Simulation summary

Q: What does r2SCAN give for NiPt<sub>3</sub>Ta<sub>6</sub> (space group Amm2) (biaxially strained by -1.5% in the (100) plane)?
A: The average volume per atom is 16.2 Å^3/atom.

Task: estimate the PET-MAD-S 1.6 (machine-learned potential) result for GeMgSe<sub>4</sub>Zn (space group I-4).
Answer: average volume per atom 26.0 Å^3/atom

Task: estimate the PBEsol result for AgK<sub>2</sub>LiO<sub>4</sub>Th (space group Cm).
Answer: average volume per atom 16.5 Å^3/atom

Task: estimate the HSE06 result for BeSSe<sub>4</sub>Zn<sub>4</sub> (space group R3m).
Answer: average volume per atom 21.3 Å^3/atom

Task: estimate the SevenNet-l3i5 (machine-learned potential) result for Ag8Sn3Ge (space group P1).
Answer: average volume per atom 20.0 Å^3/atom

Q: What does PBEsol give for H<sub>6</sub>NiPt (space group R-3)?
A: The average volume per atom is 7.0 Å^3/atom.

Task: estimate the PBEsol result for MoRu<sub>7</sub> (space group Cmm2).
Answer: average volume per atom 13.6 Å^3/atom

Q: What does r2SCAN give for Nb<sub>2</sub>Pt (space group I4/mcm) (external pressure of 9 GPa)?
A: The average volume per atom is 17.1 Å^3/atom.

Q: What does PBEsol give for CdCl<sub>6</sub>CsY (space group P312)?
A: The average volume per atom is 34.3 Å^3/atom.

Q: What does PBEsol give for As<sub>2</sub>Bi<sub>6</sub>La<sub>3</sub>Sb (space group C2/m)?
A: The average volume per atom is 27.9 Å^3/atom.

Task: estimate the Stillinger-Weber (force field) result for CdHgSe<sub>3</sub>TeZn<sub>2</sub> (space group Cm).
Answer: average volume per atom 26.7 Å^3/atom

Q: What does r2SCAN give for Ba2Ga4Se3STe4 (space group Pm)?
A: The average volume per atom is 32.7 Å^3/atom.

Task: estimate the HSEsol result for RuTi<sub>3</sub>Zn<sub>4</sub> (space group P4/mmm).
Answer: average volume per atom 14.7 Å^3/atom

Q: What does EAM (force field) give for AgCu8 (space group I4/mmm) (+1.6% biaxial strain in the (001) plane)?
A: The average volume per atom is 12.5 Å^3/atom.

Q: What does PET-MAD-S 1.6 (machine-learned potential) give for AuHf<sub>5</sub> (space group Cmmm) (remark: doubtful: it relaxed to a cell whose proportions differ from the given one's by over 8%)?
A: The average volume per atom is 20.7 Å^3/atom.

Task: estimate the CHGNet 0.3.0 (machine-learned potential) result for As<sub>4</sub>In<sub>2</sub>MgSn (space group I-42m) (biaxially strained by +1.5% in the (001) plane).
Answer: average volume per atom 28.9 Å^3/atom

Task: estimate the PBEsol result for NaTlSe2 (space group R3m).
Answer: average volume per atom 25.4 Å^3/atom

Task: estimate the PBEsol+U result for ZnMoN2 (space group P63/mmc).
Answer: average volume per atom 9.2 Å^3/atom

Task: estimate the rigid-ion Morse (force field) result for O<sub>4</sub>SiSn (space group Cmmm) (-1% axial strain in the [001] direction).
Answer: average volume per atom 10.0 Å^3/atom

Q: What does r2SCAN give for GeSiTa<sub>2</sub>V<sub>2</sub> (space group P4mm)?
A: The average volume per atom is 14.8 Å^3/atom.

Task: estimate the HSEsol result for InPd<sub>2</sub>Sr (space group P6<sub>3</sub>/mmc).
Answer: average volume per atom 23.1 Å^3/atom

Task: estimate the r2SCAN result for Ge<sub>11</sub>Pb<sub>3</sub> (space group R3m).
Answer: average volume per atom 26.6 Å^3/atom

Task: estimate the PBEsol result for As<sub>4</sub>O<sub>7</sub> (space group P-1).
Answer: average volume per atom 13.0 Å^3/atom

Q: What does MS-PBEl give for K2TlAsBr6 (space group R3, no. 146)?
A: The average volume per atom is 38.8 Å^3/atom.

Task: estimate the r²SCAN+D3(BJ)-ATM result for At<sub>2</sub>Ca<sub>2</sub>ClF (space group P-4m2).
Answer: average volume per atom 29.0 Å^3/atom

Q: What does LDA give for S<sub>2</sub>Zr (space group R-3m) (biaxially strained by +1% in the (0001) plane)?
A: The average volume per atom is 21.6 Å^3/atom.

Q: What does AM05 give for Al<sub>2</sub>GeMgN<sub>4</sub> (space group I-42m) (biaxially strained by +3% in the (100) plane)?
A: The average volume per atom is 11.4 Å^3/atom.

Task: estimate the HSE06 result for HgTe<sub>5</sub>Zn<sub>4</sub> (space group I-4m2) (external pressure of 2 GPa).
Answer: average volume per atom 29.0 Å^3/atom

Q: What does MACE-MPA-0 (machine-learned potential) give for NiSi2 (space group Fm-3m) (+1% biaxial strain in the (001) plane)?
A: The average volume per atom is 13.6 Å^3/atom.
As measured, unstrained NiSi2 (Fm-3m) has a volume of 13.17 Å³/atom (diffraction).

Q: What does PET-OMAD-S+D3(BJ) (machine-learned potential) give for LaO<sub>4</sub>Ta (space group I4<sub>1</sub>/amd)?
A: The average volume per atom is 16.5 Å^3/atom.
Experiment gives LaO4Ta (Cmc21) a volume of 13.72 Å³/atom (diffraction).

Task: estimate the CHGNet 0.3.0 (machine-learned potential) result for AlGa<sub>3</sub>Ge<sub>4</sub>Pt<sub>4</sub> (space group P-43m) (+2% axial strain in the [001] direction).
Answer: average volume per atom 18.1 Å^3/atom

Task: estimate the MACE-MPA-0 (machine-learned potential) result for LiCdInSe3 (space group Cm) (+2.4% biaxial strain in the (001) plane).
Answer: average volume per atom 28.6 Å^3/atom